Crystal & Symmetry & Case & Method & Remark & Result & experiment \\
\hline
TiNb₃Ru₆Al₂ intermetallic & P3̄m1, no. 164 & - & PET-OMat-S (machine-learned potential) & - & energy of formation -0.56 eV/atom & - \\
RhCo & P4/mmm & - & PBE & - & density of states within about 0.4 eV of the Fermi level 1.546 states/eV per atom; spin polarisation near the Fermi level -7.74 %; largest spin moment on one atom 1.367 μB & - \\
PbSi4Ge5 & I-4m2 & - & PBEsol & doubtful: it includes the strain energy of another functional's geometry & energy of formation 0.12 eV/atom & - \\
hafnium molybdenum nitride HfMoN₂ & P3̄m1, no. 164 & (101̄0) in-plane biaxial strain of -2% & PBE & - & density of states within about 0.2 eV of the Fermi level 0.304 states/eV per atom; energy relative to the unstrained cell 18.23 meV/atom; mean in-plane stress, positive in tension -13.35 GPa & - \\
yttrium indium oxide (YInO₃) & R3c, no. 161 & - & MACE-MPA-0 (machine-learned potential) & - & lowest optical phonon at the zone centre (negative if imaginary) 131.3 cm⁻¹ & - \\
ordered AlP₀.₅As₀.₅ & P3m1, no. 156 & +2% strain applied along the [0001] axis & HSE06@PBE & - & calculated band gap 1.83 eV & - \\
chalcopyrite copper indium diselenide & - & +0.75% strain applied along the [110] axis & PBE & - & energy relative to the unstrained cell 0.235 meV/atom; uniaxial stress, positive in tension 0.438 GPa & - \\
manganese zirconium titanium oxide Mn₂ZrTiO₆ & R3, no. 146 & (0001) in-plane biaxial strain of -0.75% & PBE & - & net moment 0.00 μB/atom & - \\
InGa3TeSe3 & P3m1 & +3% uniaxial strain along [11-20] & PET-OMat-S+D3(BJ) (machine-learned potential) & without LO-TO splitting & top optical phonon 282 cm-1 & - \\
gallium dichloride (GaCl₂) & Pnna, no. 52 & - & PBEsol & - & lattice constant a 7.080 Å; lattice constant b 9.462 Å; lattice constant c 9.496 Å; density 2.937 g/cm³; mean distance to the nearest neighbour 2.332 Å; shortest distance from Cl to its first shell of neighbours 2.190 Å & a = 7.223, b = 9.721, c = 9.542 Å (diffraction, on the paper's own axes), density = 2.74 g/cm³ \\
strontium vanadium rhenium oxide Sr₂VReO₆ & Fm3̄m, no. 225 & - & r2SCAN & - & net moment 0.14 μB/atom & - \\
Zr2TiSSe5 & Cm & +1% uniaxial strain along [010] & r²SCAN+D3(BJ) & - & volume 24.0 Å³/atom & - \\
HgZn₂SeTe₂ & P3m1, no. 156 & (0001) in-plane biaxial strain of -1.2% & PBEsol & - & volume 27.7 Å³/atom & - \\
wurtzite indium antimonide & - & - & PET-OMat-S (machine-learned potential) & - & volume 36.5 Å³/atom & InSb (F-43m): volume = 34.12 Å³/atom (diffraction) \\
zincblende cadmium sulphide & - & (111) in-plane biaxial strain of +1.5% & Stillinger-Weber (force field) & - & volume 25.4 Å³/atom & unstrained CdS (F-43m): volume = 24.81 Å³/atom (diffraction) \\
VReS₃Se & P3m1, no. 156 & using the MoReS₃Se cell parameters & optB88-vdW & - & density of states within about 0.2 eV of the Fermi level 0.712 states/eV per atom; spin polarisation near the Fermi level -5.01 %; largest spin moment on one atom 0.594 μB & - \\
RuOs & Cmmm & - & PBE & - & density 16.56 g/cm³; mean distance to the nearest neighbour 2.681 Å; lattice constant a 2.736 Å; lattice constant b 4.612 Å; lattice constant c 4.629 Å; mean distance from the Os site to its 14 nearest neighbours 2.859 Å & - \\
cadmium chloride (CdCl₂) & - & atomically thin sheet & PBE & - & ionization energy 8.05 eV & - \\
yttrium scandium indium nitride Y₂Sc₅InN₈ & C222, no. 21 & - & optB86b-vdW & - & volume 12.4 Å³/atom & - \\
ordered InP₀.₆As₀.₄ & Cm, no. 8 & -1.5% uniaxial deformation along [001], cell otherwise fixed & r2SCAN & - & energy relative to the unstrained cell 2.312 meV/atom; uniaxial stress, positive in tension -1.855 GPa & - \\
Hf2Nb & P-3m1 & - & PBE & - & calculated band gap 0.00 eV & - \\
mercury beryllium telluride HgBe₄Te₅ & I4̄m2, no. 119 & - & SevenNet-l3i5 (machine-learned potential) & - & shear modulus (Hill average) 20.29 GPa; Young's modulus (Hill average) 52.75 GPa; elastic constant C11 74.44 GPa; elastic constant C12 18.26 GPa; elastic constant C13 35.21 GPa; elastic constant C33 71.31 GPa & - \\
ordered Sn₀.₂₅Si₀.₂₅Ge₀.₅ & R3m, no. 160 & - & PBE & - & volume 26.1 Å³/atom & - \\
magnesium tin cadmium oxide MgSn₃Cd₂O₆ & P4mm, no. 99 & under 4.5 GPa & optB88-vdW & - & mean electron mass 1.42 m_e & - \\